Task: estimate the r2SCAN meta-GGA result for Sc3Cd2In (space group No. 123) (under biaxial strain of +2.4% in the (100) plane).
Answer: average volume per atom 22 Å3/atom

Task: estimate the DFT (PBEsol) result for MnBPb (space group No. 11).
Answer: average volume per atom 15 Å3/atom

Task: estimate the SevenNet-l3i5 (machine-learned potential) result for Ca2Ag2PbSn3 (space group No. 8) (0.5 GPa).
Answer: average volume per atom 26 Å3/atom

Task: estimate the SevenNet-l3i5 (machine-learned potential) result for ordered Cs0.75Na0.25S (space group No. 71).
Answer: average volume per atom 37 Å3/atom

Q: What does r2SCAN meta-GGA give for Ti3Mo4 (space group No. 139)?
A: The average volume per atom is 16 Å3/atom.

Task: estimate the SevenNet-0 (machine-learned potential) result for Cu2NI (space group P-6m2).
Answer: average volume per atom 20 Å3/atom

Q: What does GFN1-xTB (tight binding) give for InAl5As3P3 (space group No. 156) (3 GPa)?
A: The average volume per atom is 21 Å3/atom.

Q: What does DFT (PBEsol) give for LaRu3B2 (space group No. 191)?
A: The average volume per atom is 13 Å3/atom.
Measurements on LaRu3B2 (P6/mmm) find a volume of 13.63 Å³/atom (diffraction).

Task: estimate the MACE-MPA-0 (machine-learned potential) result for BaLa2O4 (space group Cmcm).
Answer: average volume per atom 19 Å3/atom

Task: estimate the PET-OMAD-S (machine-learned potential) result for CaCu2Se2 (space group P-3m1).
Answer: average volume per atom 19 Å3/atom

Task: estimate the HSE06 hybrid DFT result for MgTaAu6 (space group No. 123).
Answer: average volume per atom 18 Å3/atom

Q: What does PET-OMat-S+D3(BJ) (machine-learned potential) give for C18H12N4 (space group No. 2) (under biaxial strain of +1.5% in the (001) plane)?
A: The average volume per atom is 11 Å3/atom.
Experimentally, unstrained C18H12N4 (P-1) has a volume of 11.19 Å³/atom (295 K, diffraction).

Q: What does rigid-ion Morse (force field) give for Si2GeO6 (space group No. 21)?
A: The average volume per atom is 15 Å3/atom.

Q: What does PET-OMat-S (machine-learned potential) give for Na2MnS2 (space group No. 72) (remark: not the ground state)?
A: The average volume per atom is 22 Å3/atom.

Task: estimate the rVV10 result for Hf4Se2TeS5 (space group No. 8).
Answer: average volume per atom 25 Å3/atom

Task: estimate the DFT-LDA result for MgRuCo2C (space group No. 123) (under biaxial strain of -3% in the (001) plane).
Answer: average volume per atom 10 Å3/atom

Q: What does SCAN give for Mn2C (space group No. 58) (uniaxial [010] strain of +1.6%) (remark: doubtful)?
A: The average volume per atom is 10 Å3/atom.

Q: What does PET-OMat-S+D3(BJ) (machine-learned potential) give for Mg3Zn3S2Se4 (space group No. 156) (1 GPa)?
A: The average volume per atom is 23 Å3/atom.

Q: What does r2SCAN meta-GGA give for CdHgZn2Te4 (space group No. 6) (under biaxial strain of +1.2% in the (001) plane)?
A: The average volume per atom is 32 Å3/atom.

Task: estimate the HSE06 hybrid DFT result for CuCd2AlTe4 (space group No. 121).
Answer: average volume per atom 31 Å3/atom

Q: What does rVV10 give for C2F6Hg2O6S2 (space group No. 2) (3 GPa)?
A: The average volume per atom is 13 Å3/atom.
As measured, C2F6Hg2O6S2 (P-1) at ambient pressure has a volume of 15.53 Å³/atom (diffraction).

Q: What does PET-OMAD-S (machine-learned potential) give for Hg2Sn4Se5Te (space group No. 156)?
A: The average volume per atom is 26 Å3/atom.

Task: estimate the DFT (PBEsol) result for Fe6Co2Pt3Ni (space group No. 38).
Answer: average volume per atom 12 Å3/atom

Task: estimate the DFT (PBEsol) result for IrGe (space group No. 62).
Answer: average volume per atom 15 Å3/atom
When it is measured, the volume is 15.37 Å³/atom (diffraction).